Simulation summary

## Sc3O (R-3c)
r2SCAN results
phonon-limited in-plane resistivity ρ_ab at room temperature: 219.2 μΩ·cm
phonon-limited resistivity along the c axis at room temperature: 45.31 μΩ·cm
electron-phonon interaction constant lambda: 0.501
electron mean free path λ (300 K): 1.827 nm

## Zr5TaIr2 (No. 115), same cell size and shape as Ti5TaIr2
r2SCAN results
phonon-limited in-plane resistivity ρ_ab at room temperature: 37.96 μΩ·cm
phonon-limited resistivity along the c axis at room temperature: 36.00 μΩ·cm
electron-phonon interaction constant lambda: 0.681
electron mean free path λ (300 K): 2.806 nm

## ZrNiZnAl (P-3m1)
r2SCAN results
phonon-limited in-plane resistivity ρ_ab at room temperature: 56.63 μΩ·cm
phonon-limited resistivity along the c axis at room temperature: 62.94 μΩ·cm
electron-phonon interaction constant lambda: 0.386
electron mean free path λ (300 K): 5.445 nm

## ZnLaPtAu (No. 160)
r2SCAN results
phonon-limited in-plane resistivity ρ_ab at room temperature: 15.01 μΩ·cm
phonon-limited resistivity along the c axis at room temperature: 31.94 μΩ·cm
electron-phonon interaction constant lambda: 0.388
electron mean free path λ (300 K): 8.404 nm

## BaSr2Mg (P4mm)
r2SCAN results
phonon-limited in-plane resistivity ρ_ab at room temperature: 47.06 μΩ·cm
phonon-limited resistivity along the c axis at room temperature: 46.58 μΩ·cm
electron-phonon interaction constant lambda: 0.260
electron mean free path λ (300 K): 7.129 nm

## Pt5In (No. 189)
r2SCAN results
phonon-limited in-plane resistivity ρ_ab at room temperature: 22.95 μΩ·cm
phonon-limited resistivity along the c axis at room temperature: 33.76 μΩ·cm
electron-phonon interaction constant lambda: 0.541
electron mean free path λ (300 K): 4.947 nm

## PdAgN2 (No. 166)
PBEsol results
remark: doubtful
phonon-limited in-plane resistivity ρ_ab at room temperature: 118.6 μΩ·cm
phonon-limited resistivity along the c axis at room temperature: 139.7 μΩ·cm
electron-phonon interaction constant lambda: 1.834
electron mean free path λ (300 K): 0.876 nm

## Zr4CuGa (No. 97)
r2SCAN results
phonon-limited in-plane resistivity ρ_ab at room temperature: 118.4 μΩ·cm
phonon-limited resistivity along the c axis at room temperature: 74.19 μΩ·cm
electron-phonon interaction constant lambda: 0.619
electron mean free path λ (300 K): 2.535 nm

## Ta2NiAl3 (No. 194), external pressure of 20 GPa
PBEsol results
phonon-limited in-plane resistivity ρ_ab at room temperature: 23.33 μΩ·cm
phonon-limited resistivity along the c axis at room temperature: 5.965 μΩ·cm
electron-phonon interaction constant lambda: 0.110
electron mean free path λ (300 K): 19.94 nm

## Mo2Al (No. 140)
r2SCAN results
phonon-limited in-plane resistivity ρ_ab at room temperature: 93.93 μΩ·cm
phonon-limited resistivity along the c axis at room temperature: 35.43 μΩ·cm
electron-phonon interaction constant lambda: 0.754
electron mean free path λ (300 K): 2.159 nm

## Ti4C2GeZn (No. 187), same cell size and shape as Ti4C2GeSn
r2SCAN results
phonon-limited in-plane resistivity ρ_ab at room temperature: 21.19 μΩ·cm
phonon-limited resistivity along the c axis at room temperature: 200.5 μΩ·cm
electron-phonon interaction constant lambda: 0.441
electron mean free path λ (300 K): 6.880 nm

## Ta2MoWC3 (No. 160)
r2SCAN results
phonon-limited in-plane resistivity ρ_ab at room temperature: 64.47 μΩ·cm
phonon-limited resistivity along the c axis at room temperature: 105.2 μΩ·cm
electron-phonon interaction constant lambda: 1.231
electron mean free path λ (300 K): 1.701 nm

## PtPd5 (No. 187), same cell size and shape as PtAg5
PBEsol results
phonon-limited in-plane resistivity ρ_ab at room temperature: 29.95 μΩ·cm
phonon-limited resistivity along the c axis at room temperature: 43.02 μΩ·cm
electron mean free path λ (300 K): 2.313 nm

## delafossite PdCoO2 (No. 166)
r2SCAN results
phonon-limited in-plane resistivity ρ_ab at room temperature: 3.229 μΩ·cm
phonon-limited resistivity along the c axis at room temperature: 956.0 μΩ·cm
electron-phonon interaction constant lambda: 0.060
electron mean free path λ (300 K): 49.32 nm
lab value: resistivity = 3.1 μΩ cm (delafossite 3R, in the basal plane, 295 K, four-wire transport on focused-ion-beam-patterned crystal), resistivity = 1070 μΩ cm (single crystal, along c, 300 K)

## Ti2C (No. 136)
r2SCAN results
phonon-limited in-plane resistivity ρ_ab at room temperature: 31.06 μΩ·cm
phonon-limited resistivity along the c axis at room temperature: 20.42 μΩ·cm
electron-phonon interaction constant lambda: 0.381
electron mean free path λ (300 K): 4.600 nm

## Zr2AgCu (P4mm)
r2SCAN results
phonon-limited in-plane resistivity ρ_ab at room temperature: 17.41 μΩ·cm
phonon-limited resistivity along the c axis at room temperature: 20.62 μΩ·cm
electron-phonon interaction constant lambda: 0.337
electron mean free path λ (300 K): 7.108 nm

## Zn3AgCu2 (P4/mmm)
r2SCAN results
phonon-limited in-plane resistivity ρ_ab at room temperature: 4.556 μΩ·cm
phonon-limited resistivity along the c axis at room temperature: 5.776 μΩ·cm
electron-phonon interaction constant lambda: 0.329
electron mean free path λ (300 K): 17.46 nm

## PtPdAgSi (P4mm)
r2SCAN results
phonon-limited in-plane resistivity ρ_ab at room temperature: 8.443 μΩ·cm
phonon-limited resistivity along the c axis at room temperature: 8.024 μΩ·cm
electron-phonon interaction constant lambda: 0.272
electron mean free path λ (300 K): 17.39 nm

## ScZrSnN (No. 164), same cell size and shape as ScTiSnN
PBEsol results
phonon-limited in-plane resistivity ρ_ab at room temperature: 11.00 μΩ·cm
phonon-limited resistivity along the c axis at room temperature: 33.14 μΩ·cm
electron-phonon interaction constant lambda: 0.238
electron mean free path λ (300 K): 12.01 nm

## RhCuAl2 (No. 186)
r2SCAN results
phonon-limited in-plane resistivity ρ_ab at room temperature: 10.22 μΩ·cm
phonon-limited resistivity along the c axis at room temperature: 15.16 μΩ·cm
electron-phonon interaction constant lambda: 0.386
electron mean free path λ (300 K): 9.313 nm

## SrHf2Pt2 (No. 139)
r2SCAN results
phonon-limited in-plane resistivity ρ_ab at room temperature: 21.35 μΩ·cm
phonon-limited resistivity along the c axis at room temperature: 31.52 μΩ·cm
electron-phonon interaction constant lambda: 0.250
electron mean free path λ (300 K): 9.909 nm

## YSc3Pd4 (P4/mmm)
PBEsol results
phonon-limited in-plane resistivity ρ_ab at room temperature: 14.51 μΩ·cm
phonon-limited resistivity along the c axis at room temperature: 15.42 μΩ·cm
electron-phonon interaction constant lambda: 0.426
electron mean free path λ (300 K): 6.152 nm

## Ta3Nb5 (No. 123)
r2SCAN results
phonon-limited in-plane resistivity ρ_ab at room temperature: 20.21 μΩ·cm
phonon-limited resistivity along the c axis at room temperature: 22.14 μΩ·cm
electron-phonon interaction constant lambda: 1.319
electron mean free path λ (300 K): 2.390 nm

## AlB (R-3m)
PBEsol results
phonon-limited in-plane resistivity ρ_ab at room temperature: 3.541 μΩ·cm
phonon-limited resistivity along the c axis at room temperature: 6.094 μΩ·cm
electron-phonon interaction constant lambda: 0.468
electron mean free path λ (300 K): 20.45 nm

## Ca2Pd3Sb (No. 166)
r2SCAN results
phonon-limited in-plane resistivity ρ_ab at room temperature: 23.50 μΩ·cm
phonon-limited resistivity along the c axis at room temperature: 10.39 μΩ·cm
electron-phonon interaction constant lambda: 0.298
electron mean free path λ (300 K): 10.02 nm

## HfTiCN (No. 109), same cell size and shape as HfZrCN
PBEsol results
phonon-limited in-plane resistivity ρ_ab at room temperature: 32.69 μΩ·cm
phonon-limited resistivity along the c axis at room temperature: 52.34 μΩ·cm
electron-phonon interaction constant lambda: 0.674
electron mean free path λ (300 K): 3.395 nm

## Sr2CuGa (No. 160)
r2SCAN results
phonon-limited in-plane resistivity ρ_ab at room temperature: 40.57 μΩ·cm
phonon-limited resistivity along the c axis at room temperature: 63.93 μΩ·cm
electron-phonon interaction constant lambda: 0.352
electron mean free path λ (300 K): 6.590 nm

## MoPt (No. 129)
PBEsol results
phonon-limited in-plane resistivity ρ_ab at room temperature: 8.349 μΩ·cm
phonon-limited resistivity along the c axis at room temperature: 21.03 μΩ·cm
electron-phonon interaction constant lambda: 0.392
electron mean free path λ (300 K): 9.619 nm

## Ba3Si5 (No. 189)
r2SCAN results
phonon-limited in-plane resistivity ρ_ab at room temperature: 108.0 μΩ·cm
phonon-limited resistivity along the c axis at room temperature: 157.0 μΩ·cm
electron mean free path λ (300 K): 4.004 nm

## Y3NbRu4 (No. 123)
r2SCAN results
phonon-limited in-plane resistivity ρ_ab at room temperature: 5.696 μΩ·cm
phonon-limited resistivity along the c axis at room temperature: 11.05 μΩ·cm
electron-phonon interaction constant lambda: 0.143
electron mean free path λ (300 K): 21.69 nm

## YNi2Ga4 (No. 139)
r2SCAN results
remark: doubtful
phonon-limited in-plane resistivity ρ_ab at room temperature: 40.12 μΩ·cm

## HfAlB4 (No. 191), 2:2 superlattice
r2SCAN results
phonon-limited in-plane resistivity ρ_ab at room temperature: 10.64 μΩ·cm
phonon-limited resistivity along the c axis at room temperature: 16.53 μΩ·cm
electron-phonon interaction constant lambda: 0.381
electron mean free path λ (300 K): 15.23 nm